DFT results

In₃GaNAs₃ (Pmm2, no. 25)
functional: PET-OMAD-S (machine-learned potential)
GH: 30.12 GPa
isotropic Young's modulus in the Voigt–Reuss–Hill (VRH) scheme: 78.81 GPa
ν (Hill average): 0.308
hardness (Vickers, empirical estimate): 4.549 GPa
polycrystalline longitudinal elastic wave velocity vl: 4.310 km s⁻¹
S-wave velocity of the polycrystalline material: 2.270 km s⁻¹

NaLiS₂ (P6₃/mmc, no. 194)
functional: PET-OMAD-S (machine-learned potential)
GH: 9.63 GPa
isotropic Young's modulus in the Voigt–Reuss–Hill (VRH) scheme: 26.24 GPa
C11: 54.98 GPa
C12: 24.43 GPa
C13: 15.22 GPa
C33: 65.59 GPa

Hf2Ti2NbN5 (Cm)
functional: MACE-MPA-0 (machine-learned potential)
GH: 116.3 GPa
isotropic Young's modulus in the Voigt–Reuss–Hill (VRH) scheme: 303.7 GPa
ν (Hill average): 0.306
polycrystalline longitudinal elastic wave velocity vl: 6.628 km s⁻¹
S-wave velocity of the polycrystalline material: 3.503 km s⁻¹
ΘD (elastic): 527.6 K

LaAlS3 (I-4m2), on the lattice of LaAlSe3
functional: DFT-PBEsol
GH: 22.06 GPa
isotropic Young's modulus in the Voigt–Reuss–Hill (VRH) scheme: 55.35 GPa
C11: 89.54 GPa
C12: 26.83 GPa
C13: 9.60 GPa

Ca₂FeH₆ (Fm3̄m, no. 225)
functional: DFT-PBE
GH: 44.20 GPa
isotropic Young's modulus in the Voigt–Reuss–Hill (VRH) scheme: 106.4 GPa
C11: 132.3 GPa
C12: 23.62 GPa
C44: 38.49 GPa

InAl₂As₂Bi (P3m1, no. 156)
functional: PET-OMAD-S (machine-learned potential)
GH: 19.56 GPa
isotropic Young's modulus in the Voigt–Reuss–Hill (VRH) scheme: 52.12 GPa
C11: 75.76 GPa
C12: 39.52 GPa
C13: 34.13 GPa
C33: 101.8 GPa

InTe-II
functional: PET-OMat-S (machine-learned potential)
GH: 18.72 GPa
isotropic Young's modulus in the Voigt–Reuss–Hill (VRH) scheme: 49.64 GPa
C11: 74.17 GPa
C12: 34.17 GPa
C44: 17.91 GPa
ν (Hill average): 0.326

Mn₂IrPd (C2/m, no. 12)
functional: MACE-MPA-0 (machine-learned potential)
GH: 56.46 GPa
isotropic Young's modulus in the Voigt–Reuss–Hill (VRH) scheme: 146.2 GPa
ν (Hill average): 0.295
polycrystalline longitudinal elastic wave velocity vl: 4.075 km s⁻¹
S-wave velocity of the polycrystalline material: 2.199 km s⁻¹
ΘD (elastic): 299.5 K

LaYGa₂O₆ (P3̄m1, no. 164)
functional: DFT-PBE
GH: 56.63 GPa
isotropic Young's modulus in the Voigt–Reuss–Hill (VRH) scheme: 150.5 GPa
C11: 193.4 GPa
C12: 103.3 GPa
C13: 130.0 GPa

GeSSe (P3m1, no. 156)
functional: PBE+D3(BJ)
GH: 22.17 GPa
isotropic Young's modulus in the Voigt–Reuss–Hill (VRH) scheme: 56.16 GPa
C11: 127.0 GPa
C12: 43.77 GPa
C13: 17.60 GPa
C33: 33.71 GPa

GaAlAsSb (R3m, no. 160)
functional: DFT-PBE
GH: 34.71 GPa
isotropic Young's modulus in the Voigt–Reuss–Hill (VRH) scheme: 85.90 GPa
C11: 106.8 GPa
C12: 31.32 GPa
C13: 24.94 GPa

In₂PAs (P3m1, no. 156)
functional: DFT-r2SCAN
GH: 31.50 GPa
isotropic Young's modulus in the Voigt–Reuss–Hill (VRH) scheme: 80.99 GPa
C11: 111.8 GPa
C12: 42.06 GPa
C13: 34.74 GPa

fluorite-type MgF₂ (Fm3̄m, no. 225)
functional: RPBE
GH: 26.63 GPa
isotropic Young's modulus in the Voigt–Reuss–Hill (VRH) scheme: 73.09 GPa
C11: 250.1 GPa
C12: 18.09 GPa
C44: 3.06 GPa
expt.: MgF2 (P42/mnm): shear modulus = 54.7 GPa; MgF2 (tetragonal, P42/mnm): Young's modulus = 117 GPa (ceramic)

K₂Sb₂ZrS₆ (P3̄, no. 147)
functional: DFT-PBEsol
GH: 17.70 GPa
isotropic Young's modulus in the Voigt–Reuss–Hill (VRH) scheme: 45.05 GPa
C11: 73.09 GPa
C12: 22.98 GPa
C13: 16.44 GPa

Fe₂Co₃Pd₃ (P4̄m2, no. 115)
functional: EAM (force field)
GH: 54.04 GPa
isotropic Young's modulus in the Voigt–Reuss–Hill (VRH) scheme: 147.2 GPa
C11: 212.3 GPa
C12: 162.6 GPa
C13: 157.9 GPa
C33: 215.8 GPa

cubic GeTe (Fm3̄m, no. 225)
functional: DFT (LDA)
GH: 48.40 GPa
isotropic Young's modulus in the Voigt–Reuss–Hill (VRH) scheme: 114.6 GPa
C11: 186.0 GPa
C12: -2.38 GPa
C44: 29.93 GPa
ν (Hill average): 0.184
expt.: GeTe (R3m): shear modulus = 20 GPa (resonant ultrasound spectroscopy at room temperature), Young's modulus = 50.9 GPa (resonant ultrasound spectroscopy at room temperature), Poisson's ratio = 0.27 (resonant ultrasound spectroscopy at room temperature)

CsCl-type RuSi (Pm-3m)
functional: DFT-r2SCAN
GH: 116.5 GPa
isotropic Young's modulus in the Voigt–Reuss–Hill (VRH) scheme: 307.5 GPa
C11: 549.2 GPa
C12: 153.5 GPa
C44: 80.45 GPa
ν (Hill average): 0.320

Mo₆Cu₇ (R3̄m, no. 166)
functional: EAM (force field)
GH: 67.63 GPa
isotropic Young's modulus in the Voigt–Reuss–Hill (VRH) scheme: 177.8 GPa
C11: 291.9 GPa
C12: 129.9 GPa
C13: 96.63 GPa
C33: 229.3 GPa

PdFe (C2/m, no. 12)
functional: PET-OMat-S (machine-learned potential)
GH: 72.65 GPa
isotropic Young's modulus in the Voigt–Reuss–Hill (VRH) scheme: 194.8 GPa
ν (Hill average): 0.341
polycrystalline longitudinal elastic wave velocity vl: 5.334 km s⁻¹
S-wave velocity of the polycrystalline material: 2.622 km s⁻¹
ΘD (elastic): 375.2 K

HgCd₃S₃Se (P3m1, no. 156)
functional: MACE-MPA-0 (machine-learned potential)
GH: 14.37 GPa
isotropic Young's modulus in the Voigt–Reuss–Hill (VRH) scheme: 39.09 GPa
C11: 65.85 GPa
C12: 39.63 GPa
C13: 32.15 GPa
C33: 81.60 GPa

InAlN₂ (P3m1, no. 156)
functional: DFT-PBE
GH: 75.44 GPa
isotropic Young's modulus in the Voigt–Reuss–Hill (VRH) scheme: 194.0 GPa
C11: 252.0 GPa
C12: 99.42 GPa
C13: 85.42 GPa

NbP (I41md)
functional: DFT-r2SCAN
GH: 113.5 GPa
isotropic Young's modulus in the Voigt–Reuss–Hill (VRH) scheme: 285.1 GPa
C11: 342.5 GPa
C12: 152.1 GPa
C13: 126.3 GPa
C33: 277.5 GPa
expt.: C11 = 350 GPa (tetragonal non-centrosymmetric, single crystal, 77 K, ultrasound pulse-echo), C33 = 280 GPa (tetragonal, 1.8 K, ultrasound pulse-echo with density)

CuNi₇ (Fm3̄m, no. 225)
functional: MACE-MPA-0 (machine-learned potential)
GH: 89.13 GPa
isotropic Young's modulus in the Voigt–Reuss–Hill (VRH) scheme: 232.8 GPa
C11: 268.1 GPa
C12: 165.3 GPa
C44: 128.8 GPa
ν (Hill average): 0.306

CaF2-type CoSi₂
functional: GFN1-xTB (tight binding)
GH: 43.83 GPa
isotropic Young's modulus in the Voigt–Reuss–Hill (VRH) scheme: 121.3 GPa
C11: 217.0 GPa
C12: 151.4 GPa
C44: 53.21 GPa
expt.: Young's modulus = 160 GPa, C11 = 225 GPa (single crystal, 298 K, ultrasonic), C12 = 138 GPa (single crystal, 298 K, ultrasonic), C44 = 84 GPa (single crystal, 298 K, ultrasonic)